Simulation summary

## dhcp Co (P63/mmc), (0001) surface, 6.0 Å film
DFT-PBEsol results
surface formation energy: 2.58 J/m²
observed: Co (Fm-3m): mean surface energy = 1.95 J/m² (solid at melting point)

## Lu2TaNbO8 (P2), P substituting for O (site 2 of 4), 1 in 16
r²SCAN+D3(BJ)-ATM results
remark: doubtful: it includes the strain energy of another functional's geometry
substitutional energy: 8.01 eV

## monoclinic ordered YTa0.5Nb0.5O4 (C2)
DFT-PBEsol results
volume per atom: 12.1 Å3/atom

## monoclinic ordered SrAl0.5Ga0.5SiH (Pm)
DFT-r2SCAN results
density ρ: 3.619 g cm⁻³
mean nearest-neighbor separation: 2.103 Å
average distance between each Al atom and its closest neighbour: 1.735 Å
average distance between each Ga atom and its closest neighbour: 1.741 Å

## WTe2, two-dimensional structure
DFT (LDA) results
ionization potential: 4.98 eV

## tetragonal ordered Sn0.5Si0.5O2(100) (P-42_1m), 9.1 Å thick film
HSE06@PBE results
electron affinity (EA): 5.19 eV

## cubic YTaW4 (F-43m)
DFT-r2SCAN results
remark: doubtful: it includes the strain energy of another functional's geometry
formation energy per atom: 0.11 eV/atom

## rhombohedral ordered K0.5Na0.5NbO3 (R3)
SevenNet-0+D3(BJ) (machine-learned potential) results
GH: 31.48 GPa
polycrystalline Young's modulus (Hill): 82.14 GPa
highest zone-center phonon frequency of the computed cell: 775.0 cm⁻¹
energy relative to the composition-weighted average of NaNbO3 and KNbO3 in their R-3 forms: 11.38 meV/atom
observed: K0.5Na0.5NbO3 (alloy, Amm2): Young's modulus = 102 GPa (298 K, poled ceramic, constant field); K0.5Na0.5NbO3 (alloy, Amm2): shear modulus = 45.47 GPa (98% dense, resonant ultrasound spectroscopy)

## ordered W0.5Mo0.5STe, two-dimensional structure
HSE06@PBE results
remark: doubtful
electron affinity (EA): 4.35 eV

## trigonal ordered Mg0.5Zn0.5Se (P3m1)
DFT-PBEsol results
total (electronic + ionic) dielectric constant: 8.8

## cubic BaSrSbVO6 (F-43m), lanthanum-on-strontium substitution (La_Sr), 1-in-4 replacement
DFT-PBEsol results
net magnetic moment of the simulation cell (spin only): 8.999 Bohr magnetons
maximum local spin moment: 1.589 Bohr magnetons

## trigonal ordered NbS1.5Se0.5 (P3m1), neutral niobium vacancy (VNb) (next to 3 S and 3 Se), 24-atom simulation cell, with respect to the elemental phases
rev-vdW-DF2 results
remark: doubtful: it includes the strain energy of another functional's geometry
ΔEf: 4.47 eV

## Pt3S2Se4 (C2/m)
PBE+D3(BJ) results
DOS near EF (about ±0.4 eV): 0.210 states/eV per atom

## Si3C2Ge (I-4m2), (100) surface, 9.8 Å film
DFT-PBEsol results
remark: doubtful: the k-mesh, or the interpolation on it, may be too coarse
surface formation energy: 1.13 J/m²

## monoclinic Ba2As2Se5 (P2_1), neutral arsenic vacancy (VAs) (site 1 of 4), cell size N_atoms = 36
DFT-PBE results
mean outward NN displacement Δr around the defect: 0.307 Å
maximum host-atom displacement Δr_max: 1.130 Å

## trigonal MnFeNi(11-20) (P3m1), 3.6 Å thick film
DFT (LDA) results
remark: doubtful: it includes the strain energy of another functional's geometry
surface formation energy: 3.74 J/m²

## CoNiSn4 (P4/mmm), Ag substituting for Ni, 1 in 4
DFT-PBEsol results
DOS near EF (about ±0.4 eV): 0.450 states/eV per atom

## wurtzite InAs(10-10) (P6_3mc), 3.8 Å thick film
DFT-PBE results
computed direct band gap: 1.345 eV
observed: InAs (wurtzite, P63mc): band gap = 0.48 eV (nanostructure, 10 K, polarized photocurrent spectroscopy)

## monoclinic W2MoGe2Si4 (Cm), zinc-on-silicon substitution (ZnSi) (next to 2 Ge, 3 Mo, 3 Si and 2 W), 1-in-12 replacement
DFT-PBEsol results
unit-cell parameter a: 8.621 Å
lattice parameter b: 3.228 Å
cell length c: 9.701 Å
average distance from the impurity site to the 10 nearest atoms: 2.647 Å
change in cell volume per atom: 0.474 %

## rhombohedral InGaZnO4(11-20) (R3m), 5.0 Å thick film
PBEsol+D3(BJ) results
remark: doubtful: it includes the strain energy of another functional's geometry
surface formation energy: 1.65 J/m²

## L12 Fe3Ni(111), 8.1 Å thick film
EAM (force field) results
surface formation energy: 1.40 J/m²

## ZnCd3Se4 (I-42m), sheet, 5 layers
DFT (LDA) results
hole effective mass (harmonic mean over directions): 0.246 m₀

## rhombohedral ordered Si0.5Ge0.5 (R-3m), carbon-on-germanium substitution (CGe), 1-in-14 replacement
HSE06@PBE results
computed widest DOS gap near the Fermi level EF: 1.046 eV
computed gap between the highest occupied and lowest unoccupied levels: 1.046 eV
observed: Si0.5Ge0.5 (alloy, amorphous): optical gap = 1.43 eV (film, hydrogenated a-Si,Ge:H, about 50 at.% Ge, magnetron sputtered, Tauc plot)

## Cr2AsPS8, two-dimensional structure
DFT-r2SCAN results
mean nearest-neighbor separation: 2.155 Å
out-of-plane distance between the outermost atoms: 3.696 Å
unit-cell parameter a: 7.305 Å
lattice parameter b: 11.08 Å
average nearest-neighbor distance around P (CN = 4): 2.053 Å
average nearest-neighbor distance around As (CN = 4): 2.177 Å

## tetragonal NbWAl6 (P4/mmm), neutral niobium vacancy (VNb), 32-atom simulation cell, with respect to the elemental phases
DFT-r2SCAN results
ΔEf: 2.48 eV

## tetragonal TaRe2(110) (I4/mmm), 8.9 Å thick film
PET-MAD-S 1.6 (machine-learned potential) results
surface formation energy: 2.84 J/m²

## rock-salt YSe (Fm-3m), phosphorus-on-selenium substitution (PSe), doped with 25% phosphorus
DFT-r2SCAN results
remark: doubtful
DOS near EF (about ±0.4 eV): 0.411 states/eV per atom

## monoclinic ordered Hf0.125Ti0.875Si (Pm)
r²SCAN+D3(BJ) results
DOS near EF (about ±0.4 eV): 0.363 states/eV per atom

## defect stannite ZnIn2Se4
DFT-PBE results
remark: doubtful: it includes the strain energy of another functional's geometry
formation energy per atom: -0.60 eV/atom

## CsCNS (Pnma), (100) surface, 4.0 Å film
PBE0@PBE results
computed direct band gap: 5.969 eV

## monoclinic ordered Zr0.5Ti0.5Te2 (P2/m), two-dimensional structure, 1-layer-thick film
PBE+D3(BJ) results
remark: doubtful: the k-mesh, or the interpolation on it, may be too coarse
DOS near EF (about ±0.2 eV): 0.339 states/eV per atom

## orthorhombic MgZnSnSe4 (Aem2)
DFT-PBEsol results
volume per atom: 26.4 Å3/atom